r2SCAN meta-GGA run on Sc₂GaTe (Cmcm, orthorhombic) (remark: without scattering by electrons; metallic, and in good metals electrons carry most of the heat; the lattice part leaves out scattering by electrons, so may be too high) finished: a-axis lattice thermal conductivity at room temperature (r2SCAN, phonon BTE) = 9.42 W/m·K, r2SCAN lattice thermal conductivity κL in the b direction at room temperature from the phonon Boltzmann equation = 3.02 W/m·K, phonon thermal conductivity along the c axis at room temperature from r2SCAN Boltzmann transport calculations = 9.81 W/m·K, isotopically pure average lattice thermal conductivity at room temperature (r2SCAN, BTE) = 7.58 W/m·K, r2SCAN Boltzmann-transport lattice thermal conductivity κl along the best-conducting direction at room temperature = 9.81 W/m·K
r2SCAN meta-GGA run on Ga₂SnTe (I-42d, tetragonal) finished: a-axis lattice thermal conductivity at room temperature (r2SCAN, phonon BTE) = 9.23 W/m·K, r2SCAN lattice thermal conductivity κL in the b direction at room temperature from the phonon Boltzmann equation = 9.23 W/m·K, phonon thermal conductivity along the c axis at room temperature from r2SCAN Boltzmann transport calculations = 8.24 W/m·K, thermal-conductivity-weighted median phonon mean free path at room temperature from r2SCAN BTE calculations = 154.1 nm, isotopically pure average lattice thermal conductivity at room temperature (r2SCAN, BTE) = 9.06 W/m·K, Γ_4ph/Γ_total of heat-carrying phonons at room temperature (r2SCAN, BTE) = 12.5 %
r2SCAN meta-GGA run on CuInCr₄S₈ (F-43m, cubic) (remark: without scattering by spins) finished: a-axis lattice thermal conductivity at room temperature (r2SCAN, phonon BTE) = 12.54 W/m·K, r2SCAN lattice thermal conductivity κL in the b direction at room temperature from the phonon Boltzmann equation = 12.54 W/m·K, phonon thermal conductivity along the c axis at room temperature from r2SCAN Boltzmann transport calculations = 12.54 W/m·K, isotopically pure average lattice thermal conductivity at room temperature (r2SCAN, BTE) = 12.65 W/m·K, r2SCAN Boltzmann-transport lattice thermal conductivity κl along the best-conducting direction at room temperature = 12.54 W/m·K
r²SCAN+D4 run on MoTeS (P-3m1, trigonal) finished: a-axis lattice thermal conductivity at room temperature (r2SCAN, phonon BTE) = 43.10 W/m·K, r2SCAN lattice thermal conductivity κL in the b direction at room temperature from the phonon Boltzmann equation = 43.10 W/m·K, phonon thermal conductivity along the c axis at room temperature from r2SCAN Boltzmann transport calculations = 1.47 W/m·K, Γ_4ph/Γ_total of heat-carrying phonons at room temperature (r2SCAN, BTE) = 2.0 %, thermal-conductivity-weighted median phonon mean free path at room temperature from r2SCAN BTE calculations = 126.4 nm, isotopically pure average lattice thermal conductivity at room temperature (r2SCAN, BTE) = 32.38 W/m·K
r2SCAN meta-GGA run on La(CN₂)Cl (P2₁/m, monoclinic) finished: a-axis lattice thermal conductivity at room temperature (r2SCAN, phonon BTE) = 4.03 W/m·K, r2SCAN lattice thermal conductivity κL in the b direction at room temperature from the phonon Boltzmann equation = 4.23 W/m·K, phonon thermal conductivity along the c axis at room temperature from r2SCAN Boltzmann transport calculations = 2.83 W/m·K, thermal-conductivity-weighted median phonon mean free path at room temperature from r2SCAN BTE calculations = 17.5 nm, isotopically pure average lattice thermal conductivity at room temperature (r2SCAN, BTE) = 3.70 W/m·K, Γ_4ph/Γ_total of heat-carrying phonons at room temperature (r2SCAN, BTE) = 6.6 %
r2SCAN meta-GGA run on CuGa3As2Te2 (P-4m2) finished: a-axis lattice thermal conductivity at room temperature (r2SCAN, phonon BTE) = 15.29 W/m·K, r2SCAN lattice thermal conductivity κL in the b direction at room temperature from the phonon Boltzmann equation = 15.29 W/m·K, phonon thermal conductivity along the c axis at room temperature from r2SCAN Boltzmann transport calculations = 9.42 W/m·K, thermal-conductivity-weighted median phonon mean free path at room temperature from r2SCAN BTE calculations = 98.0 nm, isotopically pure average lattice thermal conductivity at room temperature (r2SCAN, BTE) = 13.69 W/m·K, Γ_4ph/Γ_total of heat-carrying phonons at room temperature (r2SCAN, BTE) = 12.0 %
r2SCAN meta-GGA run on AgZn3GaS5 (P1) finished: a-axis lattice thermal conductivity at room temperature (r2SCAN, phonon BTE) = 5.57 W/m·K, r2SCAN lattice thermal conductivity κL in the b direction at room temperature from the phonon Boltzmann equation = 4.05 W/m·K, phonon thermal conductivity along the c axis at room temperature from r2SCAN Boltzmann transport calculations = 4.37 W/m·K, thermal-conductivity-weighted median phonon mean free path at room temperature from r2SCAN BTE calculations = 214.8 nm, isotopically pure average lattice thermal conductivity at room temperature (r2SCAN, BTE) = 4.72 W/m·K, Γ_4ph/Γ_total of heat-carrying phonons at room temperature (r2SCAN, BTE) = 15.9 %
r2SCAN meta-GGA run on Ga₄AsP₃ (P-43m, cubic) finished: a-axis lattice thermal conductivity at room temperature (r2SCAN, phonon BTE) = 50.47 W/m·K, r2SCAN lattice thermal conductivity κL in the b direction at room temperature from the phonon Boltzmann equation = 50.47 W/m·K, phonon thermal conductivity along the c axis at room temperature from r2SCAN Boltzmann transport calculations = 50.47 W/m·K, thermal-conductivity-weighted median phonon mean free path at room temperature from r2SCAN BTE calculations = 372.1 nm, isotopically pure average lattice thermal conductivity at room temperature (r2SCAN, BTE) = 52.54 W/m·K, Γ_4ph/Γ_total of heat-carrying phonons at room temperature (r2SCAN, BTE) = 9.2 %
r2SCAN meta-GGA run on rock-salt magnesium sulfide finished: a-axis lattice thermal conductivity at room temperature (r2SCAN, phonon BTE) = 17.00 W/m·K, r2SCAN lattice thermal conductivity κL in the b direction at room temperature from the phonon Boltzmann equation = 17.00 W/m·K, phonon thermal conductivity along the c axis at room temperature from r2SCAN Boltzmann transport calculations = 17.00 W/m·K, thermal-conductivity-weighted median phonon mean free path at room temperature from r2SCAN BTE calculations = 18.1 nm, isotopically pure average lattice thermal conductivity at room temperature (r2SCAN, BTE) = 17.92 W/m·K, Γ_4ph/Γ_total of heat-carrying phonons at room temperature (r2SCAN, BTE) = 20.9 %
r2SCAN meta-GGA run on YTiSbO₆ (P312, trigonal) finished: a-axis lattice thermal conductivity at room temperature (r2SCAN, phonon BTE) = 9.42 W/m·K, r2SCAN lattice thermal conductivity κL in the b direction at room temperature from the phonon Boltzmann equation = 9.42 W/m·K, phonon thermal conductivity along the c axis at room temperature from r2SCAN Boltzmann transport calculations = 7.43 W/m·K, thermal-conductivity-weighted median phonon mean free path at room temperature from r2SCAN BTE calculations = 41.3 nm, isotopically pure average lattice thermal conductivity at room temperature (r2SCAN, BTE) = 8.78 W/m·K, Γ_4ph/Γ_total of heat-carrying phonons at room temperature (r2SCAN, BTE) = 3.0 %
r²SCAN+rVV10 run on Ga₂SiTe (I-42d, tetragonal) finished: a-axis lattice thermal conductivity at room temperature (r2SCAN, phonon BTE) = 12.77 W/m·K, r2SCAN lattice thermal conductivity κL in the b direction at room temperature from the phonon Boltzmann equation = 12.77 W/m·K, phonon thermal conductivity along the c axis at room temperature from r2SCAN Boltzmann transport calculations = 11.11 W/m·K, thermal-conductivity-weighted median phonon mean free path at room temperature from r2SCAN BTE calculations = 164.7 nm, isotopically pure average lattice thermal conductivity at room temperature (r2SCAN, BTE) = 12.61 W/m·K, Γ_4ph/Γ_total of heat-carrying phonons at room temperature (r2SCAN, BTE) = 10.2 %
r2SCAN meta-GGA run on CaRuO4 (P-1) (remark: without scattering by spins) finished: a-axis lattice thermal conductivity at room temperature (r2SCAN, phonon BTE) = 3.28 W/m·K, r2SCAN lattice thermal conductivity κL in the b direction at room temperature from the phonon Boltzmann equation = 2.92 W/m·K, phonon thermal conductivity along the c axis at room temperature from r2SCAN Boltzmann transport calculations = 3.50 W/m·K, isotopically pure average lattice thermal conductivity at room temperature (r2SCAN, BTE) = 3.05 W/m·K, r2SCAN Boltzmann-transport lattice thermal conductivity κl along the best-conducting direction at room temperature = 3.96 W/m·K
r2SCAN meta-GGA run on KDyTe₂ (R-3m, rhombohedral) finished: a-axis lattice thermal conductivity at room temperature (r2SCAN, phonon BTE) = 3.25 W/m·K, r2SCAN lattice thermal conductivity κL in the b direction at room temperature from the phonon Boltzmann equation = 3.25 W/m·K, phonon thermal conductivity along the c axis at room temperature from r2SCAN Boltzmann transport calculations = 1.57 W/m·K, thermal-conductivity-weighted median phonon mean free path at room temperature from r2SCAN BTE calculations = 17.2 nm, isotopically pure average lattice thermal conductivity at room temperature (r2SCAN, BTE) = 2.74 W/m·K, Γ_4ph/Γ_total of heat-carrying phonons at room temperature (r2SCAN, BTE) = 13.6 %
r2SCAN meta-GGA run on CaMg₂Al₂N₄ (Cm, monoclinic) finished: a-axis lattice thermal conductivity at room temperature (r2SCAN, phonon BTE) = 10.24 W/m·K, r2SCAN lattice thermal conductivity κL in the b direction at room temperature from the phonon Boltzmann equation = 17.67 W/m·K, phonon thermal conductivity along the c axis at room temperature from r2SCAN Boltzmann transport calculations = 10.47 W/m·K, thermal-conductivity-weighted median phonon mean free path at room temperature from r2SCAN BTE calculations = 38.9 nm, isotopically pure average lattice thermal conductivity at room temperature (r2SCAN, BTE) = 13.43 W/m·K, Γ_4ph/Γ_total of heat-carrying phonons at room temperature (r2SCAN, BTE) = 7.6 %
r2SCAN meta-GGA run on luzonite Ga3AlAs4 (P-43m) finished: a-axis lattice thermal conductivity at room temperature (r2SCAN, phonon BTE) = 35.59 W/m·K, r2SCAN lattice thermal conductivity κL in the b direction at room temperature from the phonon Boltzmann equation = 35.59 W/m·K, phonon thermal conductivity along the c axis at room temperature from r2SCAN Boltzmann transport calculations = 35.59 W/m·K, thermal-conductivity-weighted median phonon mean free path at room temperature from r2SCAN BTE calculations = 273.1 nm, isotopically pure average lattice thermal conductivity at room temperature (r2SCAN, BTE) = 36.29 W/m·K, Γ_4ph/Γ_total of heat-carrying phonons at room temperature (r2SCAN, BTE) = 9.8 %
r²SCAN+rVV10 run on RbGe₃As₃ (Pnma, orthorhombic) finished: a-axis lattice thermal conductivity at room temperature (r2SCAN, phonon BTE) = 1.20 W/m·K, r2SCAN lattice thermal conductivity κL in the b direction at room temperature from the phonon Boltzmann equation = 5.69 W/m·K, phonon thermal conductivity along the c axis at room temperature from r2SCAN Boltzmann transport calculations = 0.43 W/m·K, thermal-conductivity-weighted median phonon mean free path at room temperature from r2SCAN BTE calculations = 17.6 nm, isotopically pure average lattice thermal conductivity at room temperature (r2SCAN, BTE) = 2.55 W/m·K, Γ_4ph/Γ_total of heat-carrying phonons at room temperature (r2SCAN, BTE) = 11.0 %
r2SCAN meta-GGA run on beta-NaFeO2-type magnesium silicon nitride finished: a-axis lattice thermal conductivity at room temperature (r2SCAN, phonon BTE) = 53.60 W/m·K, r2SCAN lattice thermal conductivity κL in the b direction at room temperature from the phonon Boltzmann equation = 60.92 W/m·K, phonon thermal conductivity along the c axis at room temperature from r2SCAN Boltzmann transport calculations = 60.41 W/m·K, thermal-conductivity-weighted median phonon mean free path at room temperature from r2SCAN BTE calculations = 215.2 nm, isotopically pure average lattice thermal conductivity at room temperature (r2SCAN, BTE) = 61.03 W/m·K, Γ_4ph/Γ_total of heat-carrying phonons at room temperature (r2SCAN, BTE) = 2.1 % [experiment: thermal conductivity = 23 W/(m K) (ceramic, 300 K)]
r²SCAN+rVV10 run on InGeTe (R-3m, rhombohedral) (remark: without scattering by electrons) finished: a-axis lattice thermal conductivity at room temperature (r2SCAN, phonon BTE) = 13.37 W/m·K, r2SCAN lattice thermal conductivity κL in the b direction at room temperature from the phonon Boltzmann equation = 13.37 W/m·K, phonon thermal conductivity along the c axis at room temperature from r2SCAN Boltzmann transport calculations = 1.70 W/m·K, isotopically pure average lattice thermal conductivity at room temperature (r2SCAN, BTE) = 10.00 W/m·K, r2SCAN Boltzmann-transport lattice thermal conductivity κl along the best-conducting direction at room temperature = 13.37 W/m·K
r2SCAN meta-GGA run on ZnPo (F-43m) finished: a-axis lattice thermal conductivity at room temperature (r2SCAN, phonon BTE) = 10.38 W/m·K, r2SCAN lattice thermal conductivity κL in the b direction at room temperature from the phonon Boltzmann equation = 10.38 W/m·K, phonon thermal conductivity along the c axis at room temperature from r2SCAN Boltzmann transport calculations = 10.38 W/m·K, thermal-conductivity-weighted median phonon mean free path at room temperature from r2SCAN BTE calculations = 218.2 nm, isotopically pure average lattice thermal conductivity at room temperature (r2SCAN, BTE) = 10.53 W/m·K, Γ_4ph/Γ_total of heat-carrying phonons at room temperature (r2SCAN, BTE) = 36.4 %
r2SCAN meta-GGA run on barium magnesium tantalate (P-3m1, trigonal) finished: a-axis lattice thermal conductivity at room temperature (r2SCAN, phonon BTE) = 6.37 W/m·K, r2SCAN lattice thermal conductivity κL in the b direction at room temperature from the phonon Boltzmann equation = 6.37 W/m·K, phonon thermal conductivity along the c axis at room temperature from r2SCAN Boltzmann transport calculations = 5.56 W/m·K, thermal-conductivity-weighted median phonon mean free path at room temperature from r2SCAN BTE calculations = 28.2 nm, isotopically pure average lattice thermal conductivity at room temperature (r2SCAN, BTE) = 6.13 W/m·K, Γ_4ph/Γ_total of heat-carrying phonons at room temperature (r2SCAN, BTE) = 5.8 %
r2SCAN meta-GGA run on CaMg3O4 (Imm2) finished: a-axis lattice thermal conductivity at room temperature (r2SCAN, phonon BTE) = 16.24 W/m·K, r2SCAN lattice thermal conductivity κL in the b direction at room temperature from the phonon Boltzmann equation = 26.13 W/m·K, phonon thermal conductivity along the c axis at room temperature from r2SCAN Boltzmann transport calculations = 13.67 W/m·K, thermal-conductivity-weighted median phonon mean free path at room temperature from r2SCAN BTE calculations = 50.6 nm, isotopically pure average lattice thermal conductivity at room temperature (r2SCAN, BTE) = 18.97 W/m·K, r2SCAN four-phonon scattering fraction for heat-carrying modes at room temperature = 9.32 %
r2SCAN meta-GGA run on AgCuInGaTe₄ (I-4, tetragonal) finished: a-axis lattice thermal conductivity at room temperature (r2SCAN, phonon BTE) = 3.73 W/m·K, r2SCAN lattice thermal conductivity κL in the b direction at room temperature from the phonon Boltzmann equation = 3.73 W/m·K, phonon thermal conductivity along the c axis at room temperature from r2SCAN Boltzmann transport calculations = 3.45 W/m·K, thermal-conductivity-weighted median phonon mean free path at room temperature from r2SCAN BTE calculations = 127.7 nm, isotopically pure average lattice thermal conductivity at room temperature (r2SCAN, BTE) = 3.66 W/m·K, Γ_4ph/Γ_total of heat-carrying phonons at room temperature (r2SCAN, BTE) = 18.4 %
r2SCAN meta-GGA run on chalcopyrite ZnGeP2 (I-42d) finished: a-axis lattice thermal conductivity at room temperature (r2SCAN, phonon BTE) = 41.46 W/m·K, r2SCAN lattice thermal conductivity κL in the b direction at room temperature from the phonon Boltzmann equation = 41.46 W/m·K, phonon thermal conductivity along the c axis at room temperature from r2SCAN Boltzmann transport calculations = 41.46 W/m·K, thermal-conductivity-weighted median phonon mean free path at room temperature from r2SCAN BTE calculations = 502.1 nm, isotopically pure average lattice thermal conductivity at room temperature (r2SCAN, BTE) = 45.06 W/m·K, Γ_4ph/Γ_total of heat-carrying phonons at room temperature (r2SCAN, BTE) = 8.0 % [experiment: thermal conductivity = 35 W/(m K) (single crystal, in the basal plane), thermal conductivity = 36 W/(m K) (chalcopyrite, single crystal, along c)]
r²SCAN+rVV10 run on 1T-tin disulfide finished: a-axis lattice thermal conductivity at room temperature (r2SCAN, phonon BTE) = 16.15 W/m·K, r2SCAN lattice thermal conductivity κL in the b direction at room temperature from the phonon Boltzmann equation = 16.15 W/m·K, phonon thermal conductivity along the c axis at room temperature from r2SCAN Boltzmann transport calculations = 2.32 W/m·K, thermal-conductivity-weighted median phonon mean free path at room temperature from r2SCAN BTE calculations = 65.0 nm, isotopically pure average lattice thermal conductivity at room temperature (r2SCAN, BTE) = 11.76 W/m·K, Γ_4ph/Γ_total of heat-carrying phonons at room temperature (r2SCAN, BTE) = 4.0 % [experiment: SnS2 (P-3m1): thermal conductivity = 3.45 W/(m K) (nanostructure, 16 nm, in the basal plane, 295 K, microfabricated thermoelectric measurement platform)]
r2SCAN meta-GGA run on beta-Li3TaO4 (C2/c) finished: a-axis lattice thermal conductivity at room temperature (r2SCAN, phonon BTE) = 2.88 W/m·K, r2SCAN lattice thermal conductivity κL in the b direction at room temperature from the phonon Boltzmann equation = 2.89 W/m·K, phonon thermal conductivity along the c axis at room temperature from r2SCAN Boltzmann transport calculations = 3.07 W/m·K, thermal-conductivity-weighted median phonon mean free path at room temperature from r2SCAN BTE calculations = 28.3 nm, isotopically pure average lattice thermal conductivity at room temperature (r2SCAN, BTE) = 2.96 W/m·K, Γ_4ph/Γ_total of heat-carrying phonons at room temperature (r2SCAN, BTE) = 7.0 %
r2SCAN meta-GGA run on YV3O9 (P21/m) finished: a-axis lattice thermal conductivity at room temperature (r2SCAN, phonon BTE) = 1.75 W/m·K, r2SCAN lattice thermal conductivity κL in the b direction at room temperature from the phonon Boltzmann equation = 2.62 W/m·K, phonon thermal conductivity along the c axis at room temperature from r2SCAN Boltzmann transport calculations = 2.44 W/m·K, thermal-conductivity-weighted median phonon mean free path at room temperature from r2SCAN BTE calculations = 5.6 nm, isotopically pure average lattice thermal conductivity at room temperature (r2SCAN, BTE) = 2.20 W/m·K, Γ_4ph/Γ_total of heat-carrying phonons at room temperature (r2SCAN, BTE) = 11.9 %
r2SCAN meta-GGA run on chalcopyrite zinc silicon arsenide (I-42d, tetragonal) finished: a-axis lattice thermal conductivity at room temperature (r2SCAN, phonon BTE) = 22.56 W/m·K, r2SCAN lattice thermal conductivity κL in the b direction at room temperature from the phonon Boltzmann equation = 22.56 W/m·K, phonon thermal conductivity along the c axis at room temperature from r2SCAN Boltzmann transport calculations = 20.90 W/m·K, thermal-conductivity-weighted median phonon mean free path at room temperature from r2SCAN BTE calculations = 255.8 nm, isotopically pure average lattice thermal conductivity at room temperature (r2SCAN, BTE) = 22.89 W/m·K, Γ_4ph/Γ_total of heat-carrying phonons at room temperature (r2SCAN, BTE) = 10.0 % [experiment: thermal conductivity = 14 W/(m K) (300 K), thermal conductivity = 14 W/(m K) (300 K)]
r2SCAN meta-GGA run on lanthanum oxytelluride (I4/mmm, tetragonal) finished: a-axis lattice thermal conductivity at room temperature (r2SCAN, phonon BTE) = 9.60 W/m·K, r2SCAN lattice thermal conductivity κL in the b direction at room temperature from the phonon Boltzmann equation = 9.60 W/m·K, phonon thermal conductivity along the c axis at room temperature from r2SCAN Boltzmann transport calculations = 3.96 W/m·K, thermal-conductivity-weighted median phonon mean free path at room temperature from r2SCAN BTE calculations = 25.3 nm, isotopically pure average lattice thermal conductivity at room temperature (r2SCAN, BTE) = 7.86 W/m·K, Γ_4ph/Γ_total of heat-carrying phonons at room temperature (r2SCAN, BTE) = 13.2 %
r2SCAN meta-GGA run on CdZnTe₂ (I-42d, tetragonal) finished: a-axis lattice thermal conductivity at room temperature (r2SCAN, phonon BTE) = 5.62 W/m·K, r2SCAN lattice thermal conductivity κL in the b direction at room temperature from the phonon Boltzmann equation = 5.62 W/m·K, phonon thermal conductivity along the c axis at room temperature from r2SCAN Boltzmann transport calculations = 5.20 W/m·K, thermal-conductivity-weighted median phonon mean free path at room temperature from r2SCAN BTE calculations = 157.8 nm, isotopically pure average lattice thermal conductivity at room temperature (r2SCAN, BTE) = 5.56 W/m·K, Γ_4ph/Γ_total of heat-carrying phonons at room temperature (r2SCAN, BTE) = 18.9 % [experiment: Cd0.5Zn0.5Te (alloy, F-43m): thermal conductivity = 2.473 W/(m K) (295 K, photopyroelectric diffusivity and effusivity)]
r2SCAN meta-GGA run on Cu2ZnSiSe3S (Cm) finished: a-axis lattice thermal conductivity at room temperature (r2SCAN, phonon BTE) = 5.57 W/m·K, r2SCAN lattice thermal conductivity κL in the b direction at room temperature from the phonon Boltzmann equation = 5.19 W/m·K, phonon thermal conductivity along the c axis at room temperature from r2SCAN Boltzmann transport calculations = 5.56 W/m·K, thermal-conductivity-weighted median phonon mean free path at room temperature from r2SCAN BTE calculations = 163.2 nm, isotopically pure average lattice thermal conductivity at room temperature (r2SCAN, BTE) = 5.45 W/m·K, Γ_4ph/Γ_total of heat-carrying phonons at room temperature (r2SCAN, BTE) = 11.5 %
r2SCAN meta-GGA run on Cu₂SiSe₃ (Cc, monoclinic) finished: a-axis lattice thermal conductivity at room temperature (r2SCAN, phonon BTE) = 3.56 W/m·K, r2SCAN lattice thermal conductivity κL in the b direction at room temperature from the phonon Boltzmann equation = 3.61 W/m·K, phonon thermal conductivity along the c axis at room temperature from r2SCAN Boltzmann transport calculations = 3.79 W/m·K, thermal-conductivity-weighted median phonon mean free path at room temperature from r2SCAN BTE calculations = 139.5 nm, isotopically pure average lattice thermal conductivity at room temperature (r2SCAN, BTE) = 3.63 W/m·K, Γ_4ph/Γ_total of heat-carrying phonons at room temperature (r2SCAN, BTE) = 13.5 %
r²SCAN+rVV10 run on CuIn₂AsTe₂ (I-4m2, tetragonal) finished: a-axis lattice thermal conductivity at room temperature (r2SCAN, phonon BTE) = 9.74 W/m·K, r2SCAN lattice thermal conductivity κL in the b direction at room temperature from the phonon Boltzmann equation = 9.74 W/m·K, phonon thermal conductivity along the c axis at room temperature from r2SCAN Boltzmann transport calculations = 6.48 W/m·K, thermal-conductivity-weighted median phonon mean free path at room temperature from r2SCAN BTE calculations = 130.8 nm, isotopically pure average lattice thermal conductivity at room temperature (r2SCAN, BTE) = 8.73 W/m·K, Γ_4ph/Γ_total of heat-carrying phonons at room temperature (r2SCAN, BTE) = 18.0 %